First-principles data

When Ag2H2PCl (Amm2) (at 12 GPa) is calculated with LDA, the volume is 11.8 A^3/atom.
We ran Stillinger-Weber (force field) on ordered ZnSe$_{0.5}$Te$_{0.5}$ (R3m, #160) (+0.5% biaxial strain in the (0001) plane) and found that its volume is 25.8 A^3/atom.
When Zr$_5$Al$_2$C$_3$ (R-3m, #166) (+0.5% biaxial strain in the (0001) plane) is calculated with PBEsol, the volume is 16.3 A^3/atom.
We ran Stillinger-Weber (force field) on ordered Hg$_{0.5}$Zn$_{0.5}$Se (P3m1, #156) and found that its volume is 25.3 A^3/atom.
In experiments on HfN (Fm-3m), the volume is 11.53 Å³/atom (diffraction). When zinc-blende hafnium(III) nitride is calculated with LAK, the volume is 14.9 A^3/atom.
We ran PBEsol on Pt$_2$NCl (P-4m2, #115) and found that its volume is 15.0 A^3/atom.
When lead hafnium niobium oxide (Pb2HfNbO6) (P4mm, No. 99) (under 9 GPa pressure) is calculated with PBEsol, the volume is 13.0 A^3/atom.
As measured, unstrained SnSe2 (P-3m1) has a volume of 25.64 Å³/atom (diffraction). We ran r²SCAN+D3(BJ) on SnSe$_2$ (stannic selenide) (Ibam, #72) (+0.5% uniaxial strain along [100]) and found that its volume is 32.9 A^3/atom.
When Zn3O2Te (Imm2) is calculated with MACE-MPA-0 (machine-learned potential), the volume is 16.4 A^3/atom.
When GaSb (gallium(III) antimonide) (at 2 GPa) is calculated with WC, the volume is 27.5 A^3/atom.
In the lab, unstrained SnS (Pnma) shows a volume of 24.31 Å³/atom (diffraction). When SnS (stannous sulfide) (Pnma, #62) (-2% uniaxial strain along [001]) is calculated with SevenNet-l3i5 (machine-learned potential), the volume is 25.4 A^3/atom.
We ran PBEsol on Pb2STe (C2/m) (-3% uniaxial strain along [001]) and found that its volume is 29.1 A^3/atom.